Crystal  Space group  Theory  Cell volume per atom [Å^3/atom]  lab value
monoclinic CdV₂O₆  Pm  r²SCAN+rVV10  13.6  CdV2O6 (C2/m): volume = 12.01 Å³/atom (diffraction)
orthorhombic VOCl  Pmmn  r²SCAN+rVV10  16.2  volume = 16.44 Å³/atom (diffraction)
tetragonal RbK₄Cl₅  P4/m  r²SCAN+rVV10  26.7  -
monoclinic NaLu₂F₇  C2  r2SCAN  12.2  -
triclinic CuCd₂(PO₄)₂  P1̄  PBE  13.3  volume = 12.51 Å³/atom (295 K, diffraction)
hexagonal ZnS  -  r²SCAN+rVV10  19.4  volume = 19.81 Å³/atom (diffraction)
TaNi3  P21/m  PBE  12.4  TaNi3 (Pmmn): volume = 12.22 Å³/atom (diffraction)
cubic LuHfRu₆B  F4̄3m  r2SCAN  14.5  -
tetragonal Mn₃Rh  I4/mmm  r2SCAN  14.1  -
cubic Tl₃ZnCl₅  Fm3̄m  r²SCAN+rVV10  33.2  -
orthorhombic KIBr₂  Pnma  r²SCAN+rVV10  34.0  -
rhombohedral FeCo₆Cu  R3̄m  r2SCAN  11.1  -
AuCu3-type LaPb₃  -  PBE  30.8  volume = 30.16 Å³/atom (diffraction)
trigonal Hg₂BF₄  P3̄m1  r2SCAN  20.3  -
monoclinic NbBr₄  C2/m  r²SCAN+D4  29.6  volume = 28.93 Å³/atom (298 K, diffraction)
rhombohedral Ca₅B₃C₃N₃  R3m  r²SCAN+rVV10  14.9  -
orthorhombic Cs₂ZnBrCl₃  Pnma  HSEsol  33.9  -
rhombohedral Li₆Pt₂Sn  R3̄m  r2SCAN  14.7  -
triclinic GaPO₄  P1  r2SCAN  16.7  GaPO4 (P3121): volume = 12.74 Å³/atom (293 K, diffraction)
orthorhombic NaSbS₂  Fdd2  r²SCAN+rVV10  23.1  NaSbS2 (P-1): volume = 23.95 Å³/atom (diffraction)
cubic Cs₂KLuF₆  Fm3̄m  PBE  21.7  -
orthorhombic NdMo₂SiN  Cmcm  PBE  16.4  -
trigonal K₂S₂O₆  P321  r2SCAN  17.4  volume = 17.40 Å³/atom (diffraction)
tetragonal FeBe₃  I4/mmm  r2SCAN  8.2  -